Formula; Symmetry; System; Functional; Remark; Result; measured
Ge₅Si; Imm2, #44; (100) surface plane, film thickness: 8.0 Å, termination: H; HSE; -; valence band maximum below the vacuum level 4.9 eV; -
Sr₂PdO₃; Immm, #71; neutral Pd vacancy, 30-atom supercell at +3.6% equibiaxial strain parallel to (001), pure elements as reservoirs; vdW-DF; doubtful: it includes the strain energy of another functional's geometry; E_f 1.9 eV; -
Ti₅Nb₂C₃N₄; R3m, #160; O substitutional on N (site 4 of 4), O doping level: 25%; GGA-PBE; -; density of states within about 0.4 eV of the Fermi energy 0.377 states/eV per atom; -
GaAl3N4; P-43m; Si substituting for N, 1 in 16; DFT-LDA; -; "calculated largest Eg near the Fermi energy 1.259 eV; calculated ε(lowest unoccupied) − ε(highest occupied) 0.000 eV"; Al0.75Ga0.25N (alloy, wurtzite, P63mc): band gap = 5.25 eV (film, 300 K, deep-UV photoluminescence)